DFT results

Within rVV10, Tl3TeCl in C2/m (remark: without LO-TO splitting) is found to have a top optical phonon of 128 cm-1.
Within DFT (r2SCAN), TlAsTe2 in R3m is found to have a calculated band gap of 0.6 eV. Experiment gives TlAsTe2 (amorphous) an optical gap of 0.62 eV (300 K).
Within LAK, Pb2GeSi in I212121 is found to have a calculated band gap of 0.0 eV.
Ge2Sn4Se5Te in P3m1 (biaxially strained by -0.5% in the (11-20) plane) was studied in N12, where its lowest optical phonon at the zone centre (negative if imaginary) equals 28.23 cm⁻¹.
Mo5Pt in Cmmm was studied in hybrid DFT (HSE06) (remark: without LO-TO splitting), where its top optical phonon equals 241 cm-1.
Within DFT (r2SCAN), KSrCO3F in P-6m2 is found to have a lattice constant a of 5.252 Å, a lattice constant c of 4.716 Å, a density of 3.032 g/cm³, a mean distance to the nearest neighbour of 1.832 Å, a shortest distance from K to its first shell of neighbours of 2.929 Å and a longest distance from K to its first shell of neighbours of 3.032 Å. Experimentally, KSrCO3F (P-6m2) has a = 5.26, c = 4.696 Å.
MnIr3 in P4/mmm was studied in PBEsol+SOC (remark: not the ground state), where its net moment equals 0.0 μB/atom.
Within DFT (PBEsol), Ti2BC in Amm2 is found to have a lowest optical phonon at the zone centre (negative if imaginary) of 308.6 cm⁻¹.